Task: estimate the revTPSS result for Ti2Al (space group I4/mmm).
Answer: electronic density of states near the Fermi level (within about 0.2 eV) 0.617 states/eV per atom and ⟨v_F⟩ 3.279 10⁵ m/s

Q: What does HSE06 hybrid DFT give for K6B2SbAsP2 (space group P1)?
A: The calculated band gap is 2.15 eV.

Q: What does HSE06 hybrid DFT give for ScGaCO (space group R-3m)?
A: The lowest zone-centre optic mode frequency (negative when imaginary) is 109.6 cm^-1.

Task: estimate the PET-OMat-S (machine-learned potential) result for CdHgSeTe (space group P3m1).
Answer: polycrystalline shear modulus in the Voigt-Reuss-Hill approximation 13.56 GPa, Hill-averaged Young's modulus 36.29 GPa, elastic constant C11 56.45 GPa, elastic constant C12 30.95 GPa, elastic constant C13 24.52 GPa and elastic constant C33 63.73 GPa

Q: What does r2SCAN+SOC give for the Mg-Sc-Zn compound Mg2ScZn (space group P4mm) (remark: doubtful)?
A: The ⟨v_F⟩ is 4.209 10⁵ m/s.

Q: What does PET-OMAD-S (machine-learned potential) give for LiBiSSe (space group R3m)?
A: The polycrystalline shear modulus in the Voigt-Reuss-Hill approximation is 23.40 GPa, the Hill-averaged Young's modulus is 59.04 GPa, the elastic constant C11 is 83.14 GPa, the elastic constant C12 is 29.51 GPa, the elastic constant C13 is 24.20 GPa and the elastic constant C33 is 57.18 GPa.

As measured, CuAsS (Pnma) has a volume of 19.35 Å³/atom (298 K, diffraction).
Q: What does HISS+SOC give for CuAsS (space group P-3m1)?
A: The mean atomic volume is 19.3 Å^3/atom.

Q: What does mBEEF give for MoMgZn2 (space group P4/mmm) (on the lattice of MoAgZn2)?
A: The calculated band gap is 0.00 eV.

Q: What does revTPSS give for Ta2VCN2 (space group Cm) (remark: doubtful: it includes the strain energy of another functional's geometry)?
A: The formation enthalpy is -0.91 eV per atom.

Task: estimate the PBEsol+D3 result for BaAlGaSiSe6 (space group P1).
Answer: calculated band gap 2.29 eV

Task: estimate the rVV10 result for Mo3SnS7Se (space group P3m1).
Answer: formation enthalpy -0.66 eV per atom

Task: estimate the r2SCAN+rVV10 result for Sc3GaO (scandium gallium oxide) (space group Pm-3m) (lattice fixed to that of Sc3FeO).
Answer: electronic density of states near the Fermi level (within about 0.2 eV) 0.592 states/eV per atom

Task: estimate the PBEsol+U result for Na2NiO2 (space group P-3m1).
Answer: maximum site-projected spin moment 1.732 μB

Task: estimate the PET-MAD-S 1.6 (machine-learned potential) result for Ba2LuPO6 (space group Fm-3m) ((001) in-plane biaxial strain of +0.8%).
Answer: strain-induced change in total energy 1.581 meV/atom and average in-plane stress (tensile positive) 2.504 GPa

Task: estimate the HSE06 hybrid DFT result for the Zr-Ru-In compound Zr2RuIn (space group P4/mmm).
Answer: formation enthalpy -0.54 eV per atom

Q: What does r2SCAN meta-GGA give for Pb3MgSnS5 (lead magnesium tin sulfide) (space group R3m) (remark: without LO-TO splitting)?
A: The highest Γ-point phonon frequency is 283 cm^-1.

Q: What does vdW-DF3-opt1 give for niobium trialuminide (NbAl3) (space group Pm-3m)?
A: The electronic density of states near the Fermi level (within about 0.2 eV) is 0.558 states/eV per atom and the ⟨v_F⟩ is 5.263 10⁵ m/s.

Q: What does HSE06 hybrid DFT give for the Ti-Zn-In compound Ti3Zn2In (space group P4/mmm)?
A: The lowest zone-centre optic mode frequency (negative when imaginary) is 84.34 cm^-1.

Q: What does vdW-DF-C09 give for ScSbO3 (space group R3m)?
A: The mean atomic volume is 14.4 Å^3/atom.

Task: estimate the DFT (PBEsol) result for MgGe5 (magnesium germanide) (space group P-62m).
Answer: mean atomic volume 18.4 Å^3/atom

Task: estimate the r2SCAN+rVV10 result for BaAs2Te4 (space group R-3m).
Answer: directional harmonic mean hole mass ⟨1/m_h*⟩⁻¹ 0.300 m_0

Q: What does r2SCAN+D3(BJ) give for titanium nitride bromide (TiNBr) (space group R-3m)?
A: The calculated density is 4.888 g/cm^3, the average distance from each atom to its closest neighbor is 2.248 Å, the unit-cell parameter a is 3.428 Å, the unit cell dimension c is 28.39 Å and the mean distance between the titanium site and the 4 closest atoms is 2.011 Å.

Task: estimate the PBEsol+DMFT result for the Zr-Co-Al-In compound Zr3Co6Al2In (space group Immm).
Answer: largest persistent d-electron local moment in the paramagnet 0.452 μB, largest instantaneous d-electron local moment 1.454 μB and quasiparticle mass renormalization 1.868

Q: What does WC give for Ba2SeH2 (space group P-3m1)?
A: The directional harmonic mean hole mass ⟨1/m_h*⟩⁻¹ is 0.644 m_0.